orthorhombic FeSe₂, 2 GPa by DFT-r2SCAN (remark: without LO-TO splitting) -> highest-frequency Γ mode without LO–TO splitting 326 1/cm
Mg₄Sn₃GeSb₈ (space group P1, no. 1) by SOGGA -> m_e* 0.06 mₑ
EuCa3Zn2 (space group P4mm) by PBEsol+U+SOC -> near-Fermi-level density of states (DOS, window half-width ≈ 0.2 eV) 0.746 states/eV per atom, maximum atom-resolved spin moment 6.752 μB, largest absolute orbital contribution to an atom's magnetic moment 0.035 μB
PdNi₂Al intermetallic (space group P4/mmm, no. 123), 7.5 GPa by DFT-r2SCAN -> volume strain ε_V -3.515 %
Ga₂SnGeSe₂ (space group R3m, no. 160) by LC-ωPBE -> calculated band gap E_g 3.39 eV
hcp Ar (space group P6₃/mmc, no. 194), 8 GPa by PBEsol+D3(BJ) -> calculated minimum direct band gap 9.515 eV; vs measured: Ar (Fm-3m) at ambient pressure: band gap = 14.2 eV (exciton series limit in absorption and reflection)
La₂Cr₂O₃S₂ (space group I4/mmm, no. 139) by DFT-r2SCAN (remark: not the ground state) -> near-Fermi-level density of states (DOS, window half-width ≈ 0.2 eV) 0.262 states/eV per atom, spin polarization near E_F 99.42 %
CuPbAsO₄ (space group P-1, no. 2), biaxial ε_∥ = +0.75%, (001) plane by DD-r2SCANH (remark: doubtful: a label or description may not fit the structure that was computed) -> calculated minimum direct band gap 4.208 eV
tantalum carbide Ta₃C₂ (space group R-3m, no. 166) by PBEsol+SOC (remark: doubtful: it includes the strain energy of another functional's geometry) -> E_form -0.66 eV/atom
Cd₂Mn₃SSe₄ (space group R3m, no. 160), lattice fixed to that of Cd₂Zn₃SSe₄ by DFT-r2SCAN -> calculated band gap E_g 0.70 eV
Al₄La intermetallic (space group I4/mmm, no. 139), lattice fixed to that of Mg₄La by DFT-r2SCAN -> near-Fermi-level density of states (DOS, window half-width ≈ 0.2 eV) 0.582 states/eV per atom, isotropically averaged Drude plasma energy 5.260 eV, directionally averaged resistivity–mean free path product 13.23 10⁻¹⁶ Ω m², in-plane ρλ product 15.60 10⁻¹⁶ Ω m², ρ_0λ along c 10.14 10⁻¹⁶ Ω m²
lanthanum cadmium silicide La₂CdSi (space group Pmmm, no. 47) by DFT-HSE06 -> lowest q = 0 optical phonon frequency ν_opt (minus sign if imaginary) 60.75 1/cm